Computed values

AlCuNi₂ (P4/mmm) by EAM (force field) (remark: doubtful: it relaxed to a cell whose proportions differ from the given one's by over 8%) → cell volume per atom 12.5 Å3/atom
Bi₂ThLi₂ (P3̄m1), P = 1 GPa by HSE12+SOC → cell volume per atom 27.4 Å3/atom
C₄H₅BrN₂O (P1̄), P = 3 GPa by r2SCAN+D4 → cell volume per atom 9.3 Å3/atom; vs measured: C4H5BrN2O (P-1) at ambient pressure: volume 11.53 Å³/atom (293 K, diffraction)
Ga₃InS₄ (R3m), P = 8 GPa by rev-vdW-DF2 → cell volume per atom 19.8 Å3/atom
NbV4Ni (F-43m) by r2SCAN → cell volume per atom 14.0 Å3/atom
Sc2Pd4ZnIn (C2/m), R-3m order by PBEsol → cell volume per atom 16.3 Å3/atom
LaY2B6 (R-3m), +1% biaxial strain in the (0001) plane by mBEEF → cell volume per atom 12.8 Å3/atom
AgSrSb (P6̄m2) by vdW-DF3-opt2 → cell volume per atom 28.1 Å3/atom; vs measured: AgSrSb (P63/mmc): volume 27.93 Å³/atom (diffraction)
B7N3P3As (Imm2), +1.6% uniaxial strain along [001] by GFN1-xTB (tight binding) → cell volume per atom 9.5 Å3/atom
Hf2OBr5 (I4/mmm) by WC → cell volume per atom 30.8 Å3/atom
Mo₂Y₅Se₁₂ (C2/m) by r2SCAN → cell volume per atom 26.1 Å3/atom
TiCd₆O₈ (Fm3̄m), P = 4 GPa by r2SCAN → cell volume per atom 13.2 Å3/atom
Zr₄Te₅S (C2/m), -3% (010) biaxial strain by PBEsol → cell volume per atom 24.1 Å3/atom
VNbZnO₆ (Cm) by r2SCAN → cell volume per atom 11.6 Å3/atom
ZrMoCN (P4mm) by PET-OMat-S (machine-learned potential) → cell volume per atom 11.5 Å3/atom
GaInNi₂Fe₄ (P4̄m2) by SevenNet-l3i5 (machine-learned potential) (remark: doubtful: it relaxed to a cell whose proportions differ from the given one's by over 8%) → cell volume per atom 12.7 Å3/atom
AlBN2 (P-6m2) by r2SCAN+rVV10 → cell volume per atom 12.3 Å3/atom
AgGdSe₂ (I4₁md), P = 3 GPa by r2SCAN → cell volume per atom 23.7 Å3/atom
Sn2CdBi2 (I4/mmm) by PBEsol+SOC → cell volume per atom 29.7 Å3/atom
A15 AuV₃, +0.75% (111) biaxial strain by MS-PBEl → cell volume per atom 14.2 Å3/atom; vs measured: unstrained AuV3 (Pm-3m): volume 15.57 Å³/atom (diffraction)
wurtzite ZnSe, under uniaxial strain of -2.25% in the [11̄00] direction by r2SCAN → cell volume per atom 22.5 Å3/atom; vs measured: unstrained ZnSe (P63mc): volume 22.39 Å³/atom (diffraction)
BiLa₃Se₂ (P3̄m1), +0.5% (0001) biaxial strain by PET-OMAD-S (machine-learned potential) → cell volume per atom 30.1 Å3/atom
Zn₆Sr (P4/mmm) by PET-OMat-S (machine-learned potential) → cell volume per atom 20.6 Å3/atom
Ag₂O₃ (Fdd2) by MACE-MPA-0 (machine-learned potential) → cell volume per atom 13.4 Å3/atom; vs measured: volume 12.36 Å³/atom (diffraction)